Computed values

hexagonal perovskite Ta$_{4}$Ba$_{5}$O$_{15}$, uniaxial strain ∥ [1$\bar{1}$00]: -0.8% by r2SCAN50 → volume 14.0 Å³ per atom [lab value: unstrained Ta4Ba5O15 (P-3m1): volume = 14.29 Å³/atom (298 K, diffraction)]
Sb2Se2Te in R3m, -1% uniaxial strain along [0001] by PET-OMat-S+D3(BJ) (machine-learned potential) → volume 27.9 Å³ per atom [lab value: unstrained Sb2Se2Te (R3m): volume = 28.79 Å³/atom (diffraction)]
rhombohedral AlIn$_{4}$As$_{3}$Sb$_{2}$ in R3m by r²SCAN → volume 29.9 Å³ per atom
Ru7Al in P-6m2 by GGA-PBEsol → volume 13.4 Å³ per atom
cubic Zn$_{4}$OTe$_{3}$ in P$\bar{4}$3m, (001)-plane biaxial strain: +3% by AM05 → volume 23.7 Å³ per atom
ScCo3B2 in P6/mmm by PET-OMat-S (machine-learned potential) → volume 10.2 Å³ per atom [lab value: volume = 10.27 Å³/atom (diffraction)]
rhombohedral AlIn$_{3}$ScN$_{5}$ in R3m by r²SCAN → volume 14.3 Å³ per atom
BaAl2Te4 in Cccm by GGA-PBEsol → volume 34.2 Å³ per atom [lab value: BaAl2Te4 (P4/nbm): volume = 34.77 Å³/atom (diffraction)]
Ag₄OBrI in No. 107 by SevenNet-l3i5 (machine-learned potential) → volume 22.1 Å³ per atom
tetragonal BaTeSe$_{2}$ in P4mm, (001)-plane biaxial strain: +1% by r²SCAN → volume 32.4 Å³ per atom
orthorhombic Zn$_{2}$Y in Imma by r²SCAN → volume 19.7 Å³ per atom
monoclinic SnSi$_{3}$ in C2/m by GFN1-xTB (tight binding) → volume 24.0 Å³ per atom
Ca2BiSbO6 in R3 by GGA-PBEsol → volume 14.1 Å³ per atom
orthorhombic Zn$_{7}$CdSe$_{2}$Te$_{6}$ in Pmm2, (010)-plane biaxial strain: -0.8% by r²SCAN → volume 27.5 Å³ per atom
triclinic Ag$_{2}$Ge$_{2}$Si$_{2}$As$_{5}$P in P1 by SevenNet-0 (machine-learned potential) (remark: doubtful: it relaxed to a cell whose proportions differ from the given one's by over 8%) → volume 23.0 Å³ per atom
tetragonal Ga$_{2}$Ru in P4/mmm by GGA-PBEsol → volume 16.6 Å³ per atom
monoclinic RhCu$_{2}$Ir$_{2}$ in C2/m by GGA-PBEsol (remark: doubtful: it relaxed to a cell whose proportions differ from the given one's by over 8%) → volume 13.1 Å³ per atom
tetragonal Al$_{7}$AgLa$_{2}$ in P$\bar{4}$m2 by OFR2 → volume 20.7 Å³ per atom
cubic InSr$_{3}$O in Pm$\bar{3}$m by vdW-DF3-opt2 → volume 27.4 Å³ per atom
AgPdIn2Bi2 in F222 by r2SCAN+SOC → volume 23.8 Å³ per atom
tetragonal ZnLiCsSe$_{2}$ in I$\bar{4}$m2 by r²SCAN → volume 26.0 Å³ per atom
monoclinic GaAl$_{3}$Fe$_{2}$ in C2 by r²SCAN → volume 12.6 Å³ per atom
trigonal Ba$_{3}$SSe$_{2}$ in P$\bar{3}$m1 by r²SCAN → volume 35.5 Å³ per atom
tetragonal PdLaGeO in P4/nmm by GGA-PBEsol → volume 17.7 Å³ per atom
rhombohedral BaB$_{2}$ZrO$_{6}$ in R$\bar{3}$ by r²SCAN → volume 13.1 Å³ per atom [lab value: BaB2ZrO6 (R3c): volume = 13.07 Å³/atom (diffraction)]
Ga2BAs3 in I-4m2, +1.5% biaxial strain in the (001) plane by MS-PBEl → volume 20.2 Å³ per atom
Zr4WCr in P4/mmm by r²SCAN → volume 20.3 Å³ per atom
tetragonal Pd$_{2}$YGe$_{2}$ in I4/mmm by vdW-DF-C09 → volume 18.1 Å³ per atom
AuGeP in R3m by HSE → volume 21.9 Å³ per atom
orthorhombic NbInO$_{4}$ in Cmcm by r²SCAN → volume 14.8 Å³ per atom [lab value: NbInO4 (P2/c): volume = 11.96 Å³/atom (diffraction)]
tetragonal Li$_{5}$PS in P4/mmm by r²SCAN → volume 14.0 Å³ per atom
orthorhombic RbCsSbF$_{5}$ in Amm2, (100)-plane biaxial strain: +1.6% by r²SCAN → volume 20.6 Å³ per atom